Simulation summary

Calculations on orthorhombic VMoO<sub>3</sub>F in Amm2 with r2SCAN+U yield a mean atomic volume of 11.3 Å3/atom. Calculations on monoclinic LiFeO<sub>2</sub> in C2/m with r2SCAN+U yield a mean atomic volume of 9.1 Å3/atom. Calculations on triclinic CsAg<sub>2</sub>F<sub>5</sub> in P-1 with r2SCAN yield a mean atomic volume of 18.1 Å3/atom. Calculations on tetragonal TaCo in P4/mmm (ISPIN = 1) with r2SCAN yield a mean atomic volume of 13.8 Å3/atom. With PBE, we obtain for Ag2CuMnO4 in P2/m a mean atomic volume of 12.4 Å3/atom. With r2SCAN, we obtain for LuSc2RhC4 in C2/m a mean atomic volume of 12.0 Å3/atom. As measured, NaSnN (P63mc) has a volume of 17.44 Å³/atom (220 K, diffraction). Calculations on hexagonal NaSnN in P6<sub>3</sub>mc with r2SCAN+rVV10 yield a mean atomic volume of 17.2 Å3/atom. Calculations on tetragonal HgIBr in P4<sub>2</sub>mc with r2SCAN+D3 yield a mean atomic volume of 36.8 Å3/atom.